Simulation summary

Calculations on fluorite-type AuGa<sub>2</sub> with r2SCAN yield a volume per atom of 19.0 Å^3/atom. Experiment gives it a volume of 18.57 Å³/atom (diffraction).
With r²SCAN+SOC, we obtain for BaAl<sub>2</sub> (space group Fd-3m) a volume per atom of 25.7 Å^3/atom.
Calculations on Fe2PtCo9 (space group P4/mmm) with LDA yield an E<sub>f</sub> of 0.02 eV/atom.
Calculations on Fe<sub>5</sub>Co<sub>3</sub>Ni<sub>2</sub> (space group Cmmm) with SevenNet-l3i5 (machine-learned potential) yield a Hill-averaged shear modulus G<sub>H</sub> of 74.97 GPa and a Young's modulus (Voigt–Reuss–Hill average) of 203.2 GPa.